Experiment gives Al2O3 (C2/m) a band gap of 7.4 eV (θ). When θ-Al2O3 [C2/m] is calculated with HSE06 hybrid DFT, the calculated band gap is 6.60 eV.

When YRh2Zn3 [Pma2] is calculated with DFT (PBEsol), the average volume per atom is 16.2 Å³/atom.

We ran r2SCAN, from the Fermi surface on PtBaAs [P213] and found that its average unscreened plasma frequency is 1.47 eV.

When Ir2GdCaH4 [Amm2] is calculated with r2SCAN meta-GGA, the mass density is 9.58 g/cc, the crystal binding energy relative to isolated atoms is 4.30 eV atom⁻¹ and the DOS at EF is 0.175 per eV per atom.

Experiment gives NbP (non-centrosymmetric tetragonal, I41md) a band gap of 0 eV (metallic, no gap). When NbP [P-6m2] is calculated with r2SCAN meta-GGA, the calculated band gap is 0.00 eV.

When La2SbTe [R-3m] is calculated with DFT (PBEsol), the ΔHf is -1.47 eV atom⁻¹.

When LaSn2 [Cmmm] is calculated with r2SCAN meta-GGA, the magnetic moment is 0.00 μB/atom.

When HgCdAsBr [I212121] is calculated with r2SCAN meta-GGA, the mass density is 5.90 g/cc, the decomposition energy (negative if stable) is 67 meV per atom and the crystal binding energy relative to isolated atoms is 1.83 eV atom⁻¹.

When ThCuKTeS2 [Cmcm] is calculated with r2SCAN meta-GGA, the high-frequency dielectric constant is 5.31, the frequency of the softest optical mode at the Brillouin-zone center is 30 cm-1 and the maximum zone-center phonon frequency with LO-TO splitting is 287 cm-1.

We ran anisotropic Eliashberg theory in PBEsol on NiAs-type ScTe and found that its superconducting transition temperature from anisotropic Eliashberg theory is 0.1 K.

When Cr2NiSe4 [C2/m] is calculated with r2SCAN meta-GGA, the mass density is 6.04 g/cc, the decomposition energy (negative if stable) is 0 meV per atom and the crystal binding energy relative to isolated atoms is 3.80 eV atom⁻¹.

We ran DFT (PBE) on Ir2YLu [Fm-3m] and found that its ΔHf is -0.83 eV atom⁻¹.